formula	space group	system	experimental value	method	remark	result
orthorhombic Sr2PtO2S2	Imm2	at 6 GPa	-	DFT-PBE	doubtful	electronic density of states near the Fermi level (within about 0.2 eV) 0.103 states/eV per atom
ZrTiCl8	P2	+0.5% biaxial strain in the (001) plane	-	PBE+D3(BJ)	-	atomic volume 26.4 Å3/atom
orthorhombic Sn3SSe2	Immm	-	-	DFT-PBE	-	ρ 5.629 g/cm³; mean nearest-neighbor separation 2.967 Å; a 4.231 Å; cell length b 5.998 Å; c lattice constant 12.70 Å; mean Sn-site bond distance (CN = 6) 2.995 Å
monoclinic W3Mo5N8 (tungsten molybdenum nitride)	Cm	-	-	PET-OMAD-S (machine-learned potential)	-	ΔH_f -0.55 eV atom⁻¹
rhombohedral MgZnO2 (magnesium zinc oxide)	R-3m	+2% biaxial strain in the (0001) plane	MgZnO2 (alloy, P63mc): band gap = 4.5 eV (film)	HSE06@PBE	-	calculated energy gap 4.28 eV
TaNbCrN3	Imm2	-	-	DFT (LDA)	-	electronic density of states near the Fermi level (within about 0.2 eV) 0.617 states/eV per atom; near-E_F spin polarization 33.37 %; highest spin moment of any atom 2.122 μ_B
trigonal Ta5V5N12 (tantalum vanadium nitride)	P321	-	-	DFT-HSE06	-	net magnetic moment μ 0.10 μB/atom
orthorhombic Zr3TiO8 (zirconium titanium oxide)	C222	-	-	DFT-PBEsol	-	a 5.568 Å; cell length b 10.43 Å; c lattice constant 5.577 Å; ρ 4.610 g/cm³; mean nearest-neighbor separation 2.008 Å; minimum first-shell distance around Ti 1.956 Å
α-LiH2N	I-4	at 2 GPa	-	DFT-PBEsol	-	frequency of the lowest Γ-point optical mode (negative values denote imaginary frequencies) 123.7 cm⁻¹; direction-averaged optical dielectric constant 2.910; orientationally averaged refractive index in the long-wavelength limit 1.706; Δn (n_e − n_o) 0.025
hexagonal HfMoN2 (hafnium molybdenum nitride)	P-6m2	-	-	optB88-vdW	doubtful	mean carrier speed at the Fermi energy 2.795 10⁵ m/s
cubic Pt	Fm-3m	-	C11 = 347 GPa (cubic, single crystal, 298 K), C12 = 251 GPa (cubic, single crystal, 298 K), C44 = 76.5 GPa (single crystal, 300 K)	GFN1-xTB (tight binding)	-	elastic constant C11 197.5 GPa; elastic constant C12 192.2 GPa; elastic constant C44 -33.40 GPa
tetragonal CuSn2SbF8	P4mm	-	-	DFT-PBE	doubtful: it includes the strain energy of another functional's geometry	ΔH_f -1.89 eV atom⁻¹
BAlSb2	R3m	+1% biaxial strain in the (0001) plane, other dimensions held	-	MACE-MPA-0 (machine-learned potential)	-	total energy per atom referenced to zero strain 1.765 meV per atom; mean in-plane stress σ_∥ (positive = tensile) 1.165 GPa
cubic SrTiO3	Pm-3m	+0.75% uniaxial strain along [111]	unstrained SrTiO3 (Pm-3m): volume = 11.91 Å³/atom (diffraction)	rigid-ion Morse (force field)	-	atomic volume 12.1 Å3/atom
AgInI2 (silver indium iodide)	-	nanosheet, +1.6% uniaxial strain along a shortest lattice vector	-	DFT-PBE	-	ionization potential (IP) 5.63 eV
tetragonal HfZrS4 (hafnium zirconium sulfide)	I4_1/a	-	-	PET-OMAD-S (machine-learned potential)	-	ΔH_f -1.39 eV atom⁻¹
Mg2ScNbO6	P4/mmm	-	-	WC	-	calculated E_g^dir 1.778 eV
corundum-type Mg4Ta2O9	P-3c1	-1.5% biaxial strain in the (11-20) plane	-	DFT-r2SCAN	-	calculated energy gap 4.68 eV
orthorhombic intermetallic TaRe	Cmmm	-	-	DFT-PBEsol	-	frequency of the lowest Γ-point optical mode (negative values denote imaginary frequencies) 139.7 cm⁻¹
Bi2MnFeO6	R3	-	-	SevenNet-l3i5 (machine-learned potential)	without LO-TO splitting	top zone-centre optical mode 479 cm⁻¹
tetragonal Pd	I4/mmm	-	Pd (Fm-3m): volume = 14.71 Å³/atom (diffraction)	DFT-PBE	-	atomic volume 15.5 Å3/atom
tetragonal Sr2Ir2O5 (strontium iridium oxide)	P4/mmm	-	-	LAK	-	net magnetic moment μ 0.23 μB/atom
rhombohedral intermetallic MnPd	R-3m	-	-	DFT-r2SCAN	not the ground state	net magnetic moment μ 2.22 μB/atom
orthorhombic VMn2O6 (vanadium manganese oxide)	Cmce	-	-	PBE+U	-	net magnetic moment μ 0.78 μB/atom